First-principles data

With SCAN, we obtain for YNbO4 in P-4m2 (at 10 GPa) a directionally averaged hole effective mass (harmonic mean) of 1.335 mₑ.
In experiments on BeSiN2 (Pna21), the volume is 8.36 Å³/atom (diffraction). With PBE, we obtain for BeSiN2 in P-6m2 a V/N of 10 Å³/atom.
With PBE, we obtain for CdLi$_{2}$O$_{4}$Si in C222$_{1}$, No. 20 (under uniaxial strain of +0.5% in the [001] direction) (remark: doubtful) a directionally averaged hole effective mass (harmonic mean) of 3.247 mₑ.
Calculations on Cu$_{2}$Pd$_{5}$ in C2/m, No. 12 (applied [100]–[010] shear of +5.4%) with PET-OMat-S (machine-learned potential) yield an E$_{strain}$ of 9.990 meV/atom and a shearing stress of 4.112 GPa.
Calculations on AlH$_{2}$ScTe$_{2}$ in Pmm2, No. 25 (at 4 gigapascals) with PBEsol yield a distance from H to its farthest first-shell neighbor of 1.896 Å and a relative volume change of -6.156 %.
With LDA (VWN), we obtain for LaPd2Ge2 in I4/mmm (on the lattice of LaNi2Ge2) a D(E) averaged from about 0.2 eV below to about 0.2 eV above E$_{F}$ of 0.545 states/eV per atom.
With PBEsol, we obtain for As$_{2}$Ga$_{3}$Sb in Imm2, No. 44 (+0.75% equibiaxial strain in (001)) an E$_{strain}$ of 0.767 meV/atom and a mean in-plane stress (negative in compression) of 0.743 GPa.
Calculations on Ag$_{3}$Au$_{2}$CuSn$_{2}$ in Pm, No. 6 with PBEsol yield a V/N of 18 Å³/atom.
In the lab, Ge0.25Si0.75 (diamond-type random alloy, Fd-3m) shows a highest zone-centre phonon of 502 cm⁻¹ (film, 300 K, Raman scattering). With PET-MAD-S 1.6 (machine-learned potential), we obtain for ordered Ge$_{0.25}$Si$_{0.75}$ in R3m, No. 160 (remark: without LO-TO splitting) a highest Γ-point phonon frequency of 496 cm-1.
Calculations on CdI2-type palladium ditelluride (at 4 gigapascals) with LDA yield a D(E) averaged from about 0.2 eV below to about 0.2 eV above E$_{F}$ of 0.478 states/eV per atom and a ⟨v$_{F}$⟩ of 6.853 10⁵ m/s.
Calculations on As$_{4}$Nb$_{2}$P$_{3}$SbTa$_{2}$ in Cm, No. 8 (-1% equibiaxial strain in (010)) with PBEsol yield a unit-cell parameter a of 9.175 Å, a cell parameter along the b axis of 3.371 Å, a length of lattice vector c of 13.52 Å, a mass density of 8.509 g/cc, a mean nearest-neighbour (NN) spacing of 2.552 Å and a minimum first-shell distance around Sb of 2.495 Å.
Calculations on Br$_{4}$CaCd in C2/m, No. 12 with PET-OMat-S+D3(BJ) (machine-learned potential) yield a frequency of the lowest Γ-point optical mode (negative values denote imaginary frequencies) of 45.19 cm-1.
Experimentally, MgO (Fm-3m) has a band gap of 7.6 eV. Calculations on wurtzite magnesium oxide with HSE06@PBE yield a computed E$_{g}$^dir of 5.067 eV.
Calculations on α-magnesium hydride with r2SCAN (remark: without LO-TO splitting) yield a highest Γ-point phonon frequency of 1517 cm-1.
With SevenNet-l3i5 (machine-learned potential), we obtain for Cl$_{6}$CsLi$_{4}$Rb in C2/m, No. 12 (-0.5% equibiaxial strain in (001)) an E$_{strain}$ of 0.175 meV/atom and a mean in-plane stress (negative in compression) of -0.230 GPa.
Measurements on unstrained BiCl3 (Pna21) find a volume of 27.58 Å³/atom (diffraction). With PBE, we obtain for BiCl3 in Pm-3m (-2% biaxial strain in the (001) plane) a V/N of 39 Å³/atom.
Calculations on BiCr6SbO12 in F-43m with r2SCAN yield a magnetization M of 1.0 μB/atom.
Calculations on MoSSe in P6$_{3}$mc, No. 186 with rev-vdW-DF2 yield a V/N of 19 Å³/atom.
With PBEsol, we obtain for Pb2HfRuO6 in Fm-3m (+0.75% uniaxial strain along [110]) a D(E) averaged from about 0.2 eV below to about 0.2 eV above E$_{F}$ of 0.303 states/eV per atom, a spin polarisation of the electronic states near the Fermi level of -77.43 %, a maximum site-projected spin moment of 1.358 μ_B, an E$_{strain}$ of 0.380 meV/atom and a uniaxial stress (+ tensile, − compressive) of 1.407 GPa.
Calculations on C$_{2}$SiTi in P3m1, No. 156 (+2% biaxial (0001) strain at constant perpendicular cell length) with GW (G₀W₀@PBEsol) yield a computed electronic band gap of 1.8 eV.
Calculations on SnSi2CGe2 in P3m1 (+1% biaxial strain in the (0001) plane) with PBEsol yield an E$_{strain}$ of 2.520 meV/atom and a mean in-plane stress (negative in compression) of 2.058 GPa.
With LDA, we obtain for O3-type sodium chromium disulfide a frequency of the lowest Γ-point optical mode (negative values denote imaginary frequencies) of 154.2 cm-1.
In the lab, Mg2Sb2Sr (P-3m1) shows a density of 4.2 g/cm³ (Al2CaSi2 type, X-ray density) and a = 4.701, c = 7.822 Å (polycrystal, powder X-ray diffraction). With PBE, we obtain for Mg$_{2}$Sb$_{2}$Sr in P-3m1, No. 164 a mass density of 4.093 g/cc, a mean nearest-neighbour (NN) spacing of 2.994 Å, a unit-cell parameter a of 4.750 Å, a length of lattice vector c of 7.885 Å and an average of the 6 shortest interatomic distances from the Sr site of 3.407 Å.
With LDA, we obtain for AsB$_{3}$PSb in P3m1, No. 156 a V/N of 14 Å³/atom.